β-Sn [I41/amd] by r²SCAN => mean atomic volume 27 Å³/atom; vs expt.: volume = 27.05 Å³/atom (diffraction)
ordered Hf0.5Zr0.5C [Fd-3m] by GGA-PBEsol => mean atomic volume 12 Å³/atom